Simulation summary

Crystal	Symmetry	System	Method	Remark	Result	experiment
HfNbTi2O8	Cm	-1.6% (100) biaxial strain	PBEsol	doubtful	density of states within about 0.4 eV of the Fermi level 0.315 states/eV per atom	-
Co2Al5	P6_3/mmc	+3% (0001) biaxial strain	PBEsol	-	density of states within about 0.4 eV of the Fermi level 0.328 states/eV per atom; energy relative to the unstrained cell 21.49 meV/atom; mean in-plane stress, positive in tension 8.114 GPa	-
ZrFe6Ge6	P6/mmm	-	LDA (VWN)	-	density of states within about 0.4 eV of the Fermi level 1.064 states/eV per atom; spin polarisation near the Fermi level -32.78 %; largest spin moment on one atom 1.560 μB	ordered moment 1.96 μB (for Fe, 2 K, powder neutron diffraction)
Sn3Si3C2Ge4	Pmm2	+2% biaxial strain in the (100) plane, other dimensions held	PBEsol	-	density of states within about 0.4 eV of the Fermi level 0.177 states/eV per atom; energy relative to the unstrained cell 8.684 meV/atom; mean in-plane stress, positive in tension 3.508 GPa	-
CrFe4B2Si	I4/mcm	at 2.5 GPa	PBEsol	-	density of states within about 0.4 eV of the Fermi level 0.969 states/eV per atom; spin polarisation near the Fermi level -14.93 %; largest spin moment on one atom 1.276 μB	-
Nb2MoO6	P4_2/mnm	-	r2SCAN	-	density of states within about 0.4 eV of the Fermi level 0.379 states/eV per atom	-
Co3Pd	P-3m1	-1.5% [0001] uniaxial strain	PBEsol	doubtful	density of states within about 0.4 eV of the Fermi level 1.057 states/eV per atom; spin polarisation near the Fermi level -57.32 %	-
IrPt4Al7	P2/m	at 4 GPa	PBE	-	density of states within about 0.4 eV of the Fermi level 0.317 states/eV per atom	-